| formula | space group | case | experiment | method | remark | result |
|---|---|---|---|---|---|---|
| CaV2O6 | P-31m | on the lattice of SrV2O6 | - | HSE06 | - | mean nearest-neighbour distance 1.937 angstrom; average nearest-neighbor distance at the 6-coordinate Ca site 2.505 angstrom |
| Ba₃CdO₄ | Cmmm | - | - | PBEsol | - | G_Hill 25.72 GPa; Hill-averaged Young's modulus 68.17 GPa; Poisson's ratio (Voigt–Reuss–Hill average) 0.325; isotropic aggregate VP 3.922 km/s; transverse sound velocity vt of the polycrystalline aggregate 1.997 km/s |
| Cd₃Hg₃S₂Te₄ | Pm | - | - | PBEsol | - | E_form -0.3 eV/atom |
| Rh2CoPtAl4 | R-3m | - | - | HSE06 | - | N(E) within ~0.2 eV of EF 0.144 states/eV per atom; spin polarisation of the electronic states near the Fermi level 25.49 %; maximum spin magnetic moment on a single atom 1.670 Bohr magnetons |
| B₃N₄Sc | Amm2 | - | - | MS1 | - | volume 8 Å^3/atom |
| Fe₆IrNb | P4/mmm | - | - | PBEsol+DMFT | - | largest persistent d-electron local moment in the paramagnet 2.098 Bohr magnetons; largest instantaneous d-shell magnetic moment 2.521 Bohr magnetons |
| Ir2Co2RhAl5 | C2/m | - | - | PET-OMat-S (machine-learned potential) | - | bulk modulus B0 195 GPa |
| MgY2SnO6 | P-6m2 | on the lattice of MgSc2SnO6 | - | HSE06 | - | mean nearest-neighbour distance 1.969 angstrom; average nearest-neighbor distance at the 3-coordinate Y site 2.097 angstrom |
| alpha-Pt₂Si | - | - | - | MACE-MPA-0 (machine-learned potential) | doubtful | isotropic aggregate VP 4.157 km/s; transverse sound velocity vt of the polycrystalline aggregate 1.807 km/s; θD^el 243.1 K |
| Al₃Co₄Ti₂ | P3̄m1 | - | - | r²SCAN | - | volume 13 Å^3/atom |
| IrSn₂ | Fm3̄m | - | - | LDA | - | N(E) within ~0.2 eV of EF 0.433 states/eV per atom; mean Fermi velocity ⟨vF⟩ 7.674 10⁵ m/s |
| hexagonal Re₂U | - | - | volume 18.24 Å³/atom (diffraction) | MACE-MPA-0 (machine-learned potential) | - | volume 18 Å^3/atom |